Calculated properties

At the rSCAN level, KF (space group Fm-3m, no. 225) (at a pressure of 5 GPa) shows a theoretical minimum vertical band gap of 7.522 eV. As measured, KF (rocksalt, Fm-3m) at ambient pressure has a band gap of 10.7 eV.
According to HSE06@PBE, InKSe2 (space group I4/mcm, no. 140) has a theoretical minimum vertical band gap of 2.648 eV. When InKSe2 (C2/c) is measured, the optical gap is 2.71 eV (at an unstated temperature, from a Tauc plot of absorption, on a film).
At the HSE06@PBE level, BaHI (space group P4/nmm, no. 129) (lattice parameters set to BaFI values) shows a theoretical minimum vertical band gap of 3.435 eV.
At the PBE+U level, delafossite CuLaO2 (at a pressure of 16 GPa) shows a theoretical minimum vertical band gap of 3.012 eV.
At the GW (G₀W₀@PBEsol) level, GaYN2 (space group P-4m2, no. 115) (biaxially strained by -3% in the (001) plane) shows a theoretical minimum vertical band gap of 2.707 eV.
According to PBE0, NaCl-type AgI has a theoretical minimum vertical band gap of 3.926 eV. As measured, AgI (wurtzite, P63mc) has a band gap of 2.8 eV (300 K).
According to HSE06 hybrid DFT, hexagonal Li3P has a theoretical minimum vertical band gap of 2.891 eV.
At the HSE06 hybrid DFT level, ferroselite (FeSe2) shows a theoretical minimum vertical band gap of 2.090 eV.
At the HSE06@PBE level, Zn3MgO4 (space group P-43m, no. 215) shows a theoretical minimum vertical band gap of 3.099 eV. In experiments on Zn3MgO4 (alloy, P63mc), the band gap is 3.83 eV (film, optical absorption).
At the GLLB-SC level, stishovite (SiO2) (space group P42/mnm, no. 136) (uniaxial strain ε = +1% along [110]) shows a theoretical minimum vertical band gap of 8.542 eV. As measured, unstrained SiO2 (P42/mnm) has an optical gap of 8.75 eV (single crystal, 290 K, optical absorption threshold).
At the HSE06@PBE level, LiF shows a theoretical minimum vertical band gap of 11.37 eV. Experiment gives LiF (Fm-3m) a band gap of 13.6 eV (NaCl structure).
According to HSE06 hybrid DFT, Li2CP2 (space group I4/mmm, no. 139) has a theoretical minimum vertical band gap of 1.452 eV.
According to GW (G₀W₀@LDA), 3C-SiC has a theoretical minimum vertical band gap of 5.679 eV. Measurements on SiC (F-43m) find a smallest direct gap of 6.0 eV (3C, 298 K).
According to PW91, β-Li3Sb (uniaxial strain ε = -1.6% along [110]) has a theoretical minimum vertical band gap of 2.510 eV. Experiment gives Li3Sb (Fm-3m) a smallest direct gap of 3.1 eV (film, optical).
According to GGA-PBEsol, antifluorite Rb2Se has a theoretical minimum vertical band gap of 2.171 eV.
According to HSE06 hybrid DFT, BAs (space group P-6m2, no. 187) has a theoretical minimum vertical band gap of 1.092 eV. Experimentally, BAs (F-43m) has a smallest direct gap of 4.12 eV (298 K, ellipsometry).
At the PBE0@PBE level, AuK3O (space group Pm-3m, no. 221) (biaxially strained by -1% in the (001) plane) shows a theoretical minimum vertical band gap of 2.626 eV.
According to HSE06 hybrid DFT, YAgO2 (space group P63/mmc) has a theoretical minimum vertical band gap of 4.057 eV.
At the HSE06@PBE level, AlSrGeH (space group P3m1, no. 156) (biaxially strained by +1% in the (0001) plane) shows a theoretical minimum vertical band gap of 1.674 eV.
At the GW (G₀W₀@PBE) level, NaCl-type BaS (biaxially strained by -0.8% in the (110) plane) shows a theoretical minimum vertical band gap of 3.478 eV. Experimentally, unstrained BaS (NaCl structure, Fm-3m) has a smallest direct gap of 3.94 eV (2 K, at X).
At the GW (G₀W₀@PBE) level, PtS (space group P42/mmc) shows a theoretical minimum vertical band gap of 1.335 eV. As measured, it has a band gap of 0.64 eV (thermal gap).
At the HSE06@PBE level, ZnO (space group F-43m) (+0.75% biaxial strain in the (001) plane) shows a theoretical minimum vertical band gap of 2.409 eV. When unstrained ZnO (zinc blende, F-43m) is measured, the band gap is 3.27 eV.
At the WC level, antifluorite Li2Te (at a pressure of 4.5 GPa) shows a theoretical minimum vertical band gap of 3.621 eV.
According to GGA-PBEsol, antifluorite Li2Se (space group Fm-3m) (+2% biaxial strain in the (111) plane, other dimensions held) has a theoretical minimum vertical band gap of 3.147 eV.
According to PBE+D4, Zn2MgO3 (space group I-4m2, no. 119) has a theoretical minimum vertical band gap of 1.362 eV. When Zn2MgO3 (alloy, P63mc) is measured, the band gap is 3.99 eV (film, optical transmission).
At the HSE06@PBE level, AlInN2 (space group P3m1, no. 156) (biaxially strained by -3.6% in the (10-10) plane, cell otherwise fixed) shows a theoretical minimum vertical band gap of 2.318 eV. Experiment gives Al0.5In0.5N (alloy, wurtzite, P63mc) an optical gap of 2.56 eV (film, sputtered on sapphire, degenerate n-type 10^20-10^21 cm-3, Burstein-Moss shifted).
At the GGA-PBEsol level, CuAu-ordered GaAlN2 (space group P-4m2) (+0.8% biaxial strain in the (001) plane) shows a theoretical minimum vertical band gap of 2.769 eV.
According to GGA-PBE, GaInN2 (space group R3m, no. 160) (uniaxial strain ∥ [0001]: +3%, transverse dimensions constant) (remark: doubtful: the gap is so narrow that the bands may be crossed or inverted) has a theoretical minimum vertical band gap of 0.054 eV. In experiments on In0.5Ga0.5N (alloy, wurtzite, P63mc), the band gap is 1.75 eV (film, 295 K, optical absorption).
At the GGA-PBEsol level, MgGeN2 (space group R-3m, no. 166) shows a theoretical minimum vertical band gap of 2.829 eV. In the lab, MgGeN2 (Pna21) shows a band gap of 4.28 eV (film, optical transmittance).
At the DFT-LDA level, ZnNaAs (space group P4/nmm, no. 129) shows a theoretical minimum vertical band gap of 0.456 eV.
At the GGA-PBEsol level, InAlPAs (space group P3m1) (+0.75% biaxial strain in the (0001) plane) shows a theoretical minimum vertical band gap of 1.114 eV.
According to PBE0@PBE, cubic HgF2 has a theoretical minimum vertical band gap of 3.751 eV.